Simulation summary

PET-OMAD-S (machine-learned potential) run on ScAlP2 (space group #156) finished: mean atomic volume = 23 Å³ per atom
SevenNet-l3i5 (machine-learned potential) run on tistarite (titanium(III) oxide) finished: mean atomic volume = 11 Å³ per atom; vs expt.: volume 10.53 Å³/atom (diffraction)
MACE-MPA-0 (machine-learned potential) run on CdPbO3 (space group #221) finished: mean atomic volume = 15 Å³ per atom
PET-OMat-S (machine-learned potential) run on titanium orthosilicate (space group #216) finished: mean atomic volume = 21 Å³ per atom
PBEsol run on Sr2Hg4CdIn (space group #166), -0.8% uniaxial strain along [1-100] finished: mean atomic volume = 25 Å³ per atom
PBEsol run on Mn2FeNi (space group #123), +0.5% biaxial strain in the (100) plane (remark: doubtful) finished: mean atomic volume = 10 Å³ per atom
PET-MAD-S 1.6 (machine-learned potential) run on cadmoselite (cadmium selenide) finished: mean atomic volume = 29 Å³ per atom; vs expt.: volume 28.05 Å³/atom (diffraction)
PET-OMat-S+D3(BJ) (machine-learned potential) run on Ga2PAs (space group #156) finished: mean atomic volume = 22 Å³ per atom
PBEsol+SOC run on ZrMoN2 (space group #164) finished: mean atomic volume = 11 Å³ per atom
r²SCAN run on face-centered cubic titanium finished: mean atomic volume = 17 Å³ per atom; vs expt.: Ti (P63/mmc): volume 17.66 Å³/atom (diffraction)
rigid-ion Morse (force field) run on Sr3ZrTi2O9 (space group #164), -1.5% uniaxial strain along [0001] finished: mean atomic volume = 13 Å³ per atom
PBEsol run on In3AlGaAs5 (space group #8), -0.5% uniaxial strain along [010] finished: mean atomic volume = 26 Å³ per atom
LDA run on ScCu2AlO4 (space group C2/m) finished: mean atomic volume = 11 Å³ per atom
PBEsol run on CoNi4Cu5 (space group #187), +1.5% biaxial strain in the (0001) plane finished: mean atomic volume = 11 Å³ per atom
PBEsol run on AgIn3 (space group #139), +1% biaxial strain in the (001) plane finished: mean atomic volume = 23 Å³ per atom
MS2 run on Pt2NiCuAl5 (space group #156), at 4.5 GPa finished: mean atomic volume = 16 Å³ per atom
MEAM (force field) run on titanium nitride, -2% biaxial strain in the (001) plane finished: mean atomic volume = 9 Å³ per atom; vs expt.: unstrained TiN (Fm-3m): volume 9.51 Å³/atom (diffraction)
MACE-MPA-0 (machine-learned potential) run on CuPt-type InAlP2 finished: mean atomic volume = 24 Å³ per atom
PET-OMAD-S (machine-learned potential) run on B2NP (space group R3m) finished: mean atomic volume = 9 Å³ per atom
PBE+D3(BJ) run on W4SeTe7 (space group #6), +1.5% biaxial strain in the (001) plane finished: mean atomic volume = 24 Å³ per atom
PET-OMat-S (machine-learned potential) run on Pd2SiO4 (space group Fd-3m) finished: mean atomic volume = 12 Å³ per atom
PET-OMAD-S+D3(BJ) (machine-learned potential) run on Cs2Pb2Cl3I3 (space group #25), at 1.5 GPa finished: mean atomic volume = 38 Å³ per atom
r²SCAN run on Ag2PdAl (space group #216) finished: mean atomic volume = 16 Å³ per atom
MACE-MPA-0 (machine-learned potential) run on Mg2SiGeO6 (space group #146) finished: mean atomic volume = 10 Å³ per atom
rSCAN run on nickel finished: mean atomic volume = 10 Å³ per atom; vs expt.: volume 10.94 Å³/atom (293 K, diffraction)
SevenNet-l3i5 (machine-learned potential) run on RuTe2 (space group Pa-3) finished: mean atomic volume = 23 Å³ per atom; vs expt.: volume 21.75 Å³/atom (diffraction)
PET-OMat-S (machine-learned potential) run on InAlN2 (space group #26) finished: mean atomic volume = 13 Å³ per atom
MACE-MPA-0 (machine-learned potential) run on cubic lead titanate, at 3 GPa finished: mean atomic volume = 12 Å³ per atom; vs expt.: PbTiO3 (P4mm) at ambient pressure: volume 12.68 Å³/atom (298 K, diffraction)
r²SCAN run on cubic YSn3 finished: mean atomic volume = 26 Å³ per atom
LDA run on TiO2 (space group P3221), +1.5% biaxial strain in the (0001) plane finished: mean atomic volume = 16 Å³ per atom; vs expt.: unstrained TiO2 (P42/mnm): volume 10.41 Å³/atom (diffraction)
PBE+U run on Li2CdVF7 (space group #74) finished: mean atomic volume = 13 Å³ per atom
PET-OMAD-S (machine-learned potential) run on cobalt mononitride (space group #216) finished: mean atomic volume = 9 Å³ per atom